orthorhombic BaNi2Al5 (space group Immm) was studied in DFT (r2SCAN), where its ΔE_F* (r2SCAN) equals -2.491 eV.
Within HSE06, as a correction to r2SCAN+rVV10, the monoclinic Ag2CdGeTe2Se2 (1 0 0) surface (space group C2) is found to have an ionization energy I from DFT-HSE06 of 5.17 eV and a HSE06 electron affinity of the most stable surface of 4.30 eV.
Within the study of a defect (r2SCAN, against HSE06's band edges, with one trapped carrier's self-interaction removed), scandium replacing germanium (Sc_Ge) in α-trigermanium tetranitride is found to have an energy of formation of the defect with the Fermi energy at the gap centre, in the growth limit that favours it of 2.05 eV.
Within DFT (r2SCAN), miassite (Rh17S15) is found to have a crystal density of 7.53 g/cc, an E_hull (compound itself excluded from the hull) of -45 meV/atom, an energy of cohesion of 4.83 eV/atom and an electronic density of states at the Fermi level N(EF) of 0.44 per eV per atom.
In the lab, Ga2AsP (alloy, F-43m) shows a band gap of 2.0 eV (300 K). Within hybrid DFT (HSE06), CuPt-ordered Ga2AsP is found to have a calculated energy band gap of 1.86 eV.
Ag2Ga2SeS3 (space group C2) was studied in DFT (r2SCAN), where its E_f equals -0.61 eV/atom.
Palladium replacing indium (Pd_In) in rhombohedral ZnIn4P4S (space group R3m) was studied in the study of a defect (r2SCAN+rVV10, against HSE06's band edges), where its energy of formation of the defect with the Fermi energy at the gap centre, in the growth limit that favours it equals 2.29 eV.
cubic Au3HfTe4 (space group P-43m) was studied in DFT (r2SCAN), where its volume per atom equals 30.3 Å³ per atom.
Within rev-vdW-DF2, monoclinic Ga8Ge3SbBr32 (space group C2/m) (remark: the magnetic order is undecided) is found to have a magnetic moment of 0.02 μ_B/atom.
LiTiCoSi (space group F-43m) was studied in r2SCAN+rVV10, where its calculated Eg (direct) equals 1.92 eV.
monoclinic Er3PdGe3 (space group C2/m) was studied in DFT (r2SCAN), where its E_f equals -1.00 eV/atom.
Within DFT (r2SCAN), the (041) surface of GdMg2Ru (space group Cmcm) is found to have a workfunction of 2.75 eV.